WS₂ (P6₃/mmc), +2.4% biaxial strain in the (0001) plane by PBE+D3(BJ) -> volume 18.1 Å³ per atom [expt.: unstrained WS2 (P63/mmc): volume 17.68 Å³/atom (diffraction)]